First-principles data

crystal & space group & system & method & remark & result & observed \\
\hline
Ba$_2$RuAlO$_6$ & #225 & - & LDA & not the ground state & density of electronic states g(E) within roughly 0.2 eV on either side of the Fermi level 0.480 states/eV per atom; spin polarization ratio near the Fermi energy 10.42 %; highest spin magnetic moment among all atomic sites 1.202 μ_B & - \\
trigonal HfS$_3$SeTa & P3m1 & - & r2SCAN+rVV10 & without LO-TO splitting & maximum zone-center phonon frequency (no LO-TO splitting) 352 cm-1 & - \\
Gd$_3$CoSn & #221 & - & optB86b-vdW+U & - & mean atomic volume 26.8 Å3/atom & - \\
cubic spinel MgV$_2$O$_4$ & - & (001) in-plane biaxial strain of +3% & HSE06 & not the ground state & highest spin magnetic moment among all atomic sites 1.866 μ_B & MgV2O4 (Fd-3m): ordered moment 0.47 μB (for V, the component along c, at a low temperature, by neutron diffraction, on a single crystal) \\
Fr$_2$AsCl$_5$ & #107 & biaxially strained by +1.5% in the (001) plane, cell otherwise fixed & PBEsol & - & static dielectric constant ε$_0$ 7.2 & - \\
CsLiZrF$_6$ & #149 & - & r2SCAN & - & harmonic average of the effective mass of holes over crystal directions 2.471 mₑ & - \\
Cd$_2$Zn$_3$Te$_5$ & #119 & - & r2SCAN & - & ΔH$_f$ -0.55 eV/atom & - \\
La$_2$CuAu & #38 & - & PBEsol & - & min. optical phonon freq. at Γ (imag. as negative) 66.86 cm-1; electron MFP at 300 K 3.456 nm & - \\
NiPd$_2$In$_3$ & #164 & - & HSE06 & - & bulk modulus B 131 GPa & - \\
In$_2$Si$_2$S$_3$O$_3$ & #1 & -2% [001] uniaxial strain & HSE06 & - & maximum first-shell bond length around silicon 1.645 Å; average strain perpendicular to the loading direction 0.553 % & - \\
ScAl7N8 & P3m1 & - & r2SCAN & - & calculated E$_g$ 3.42 eV & - \\
Fr$_2$AsOClF$_4$ & #107 & - & r2SCAN & - & ρ$_{calc}$ 4.969 g/cm³; mean nearest-neighbour (NN) spacing 2.185 Å; a-axis length 6.891 Å & - \\
gallium trichloride & #2 & under an applied pressure of 3 GPa & r2SCAN+D3(BJ) & doubtful & min. optical phonon freq. at Γ (imag. as negative) 47.97 cm-1 & - \\
Ga2AlNP2 & Imm2 & at 2 GPa & r2SCAN & - & maximum first-shell bond length around phosphorus 2.310 Å; ΔV/V$_0$ -1.713 % & - \\
LaAu$_2$GeSi & #107 & - & r2SCAN+SOC & - & calculated E$_g$ 0.00 eV & - \\
Mg$_3$Lu & #225 & - & PBEsol & - & ρ$_{calc}$ 4.432 g/cm³; mean nearest-neighbour (NN) spacing 3.113 Å; a-axis length 7.189 Å; average of the 8 shortest interatomic distances from the Lu site 3.113 Å & - \\
PdS$_2$Cl$_2$ & #12 & - & LDA & - & mean atomic volume 19.3 Å3/atom & - \\
Ba2SSe & P4/mmm & - & LDA & - & mean atomic volume 32.7 Å3/atom & - \\
LiNbOsPb & #216 & - & PBEsol & - & static dielectric constant ε$_0$ 49.5 & - \\
selenium & #12 & - & r2SCAN+D3(BJ) & - & min. optical phonon freq. at Γ (imag. as negative) -48.09 cm-1 & - \\
sudovikovite (platinum diselenide) & - & - & r2SCAN+D3(BJ) & - & density of electronic states g(E) within roughly 0.2 eV on either side of the Fermi level 0.139 states/eV per atom; average electron speed at the Fermi level 3.426 10⁵ m/s & - \\
BeGa2Te3Se & P1 & - & PBEsol+D3 & - & calculated E$_g$ 0.95 eV & - \\
Sr6Te4SSe & C2/m & - & HSE06 & doubtful & effective mass of electrons 0.37 mₑ & - \\
In2Ga2PAs3 & R3m & +3% biaxial strain in the (10-10) plane & PET-OMAD-S (machine-learned potential) & - & mean atomic volume 25.7 Å3/atom & - \\
sodium alanate & #63 & - & HSE06 & doubtful & harmonic average of the effective mass of holes over crystal directions 1.436 mₑ & - \\
MgBi$_2$HfO$_6$ & #146 & under +4.5% shear between [11-20] and [0001] & MS0 & - & calculated E$_g$ 3.29 eV & - \\
YCuBC & #129 & - & PBEsol & - & bulk modulus B 149 GPa & - \\
Ag$_3$As$_{11}$ & #8 & (001) in-plane biaxial strain of -1% & HSE06 & - & mean atomic volume 24.9 Å3/atom & - \\
Cd$_5$S$_3$Te$_2$ & #160 & - & PET-OMAD-S (machine-learned potential) & - & elastic stiffness coefficient c$_{44}$ 12.75 GPa; Hill-averaged Poisson ratio 0.362; isotropic aggregate V$_P$ 3.598 km s⁻¹; S-wave velocity of the polycrystalline material 1.672 km s⁻¹; θ$_D$^el 184.0 K & - \\
RbLi2YCl6 & R-3 & at 6 GPa & SG4 & - & static dielectric constant ε$_0$ 6.7 & - \\
Rb$_2$KInIBr$_3$ & #6 & - & PBEsol & doubtful & effective mass of electrons 0.56 mₑ & - \\
SrCdAsI & #166 & - & PET-OMat-S+D3(BJ) (machine-learned potential) & - & bulk modulus B 24 GPa & - \\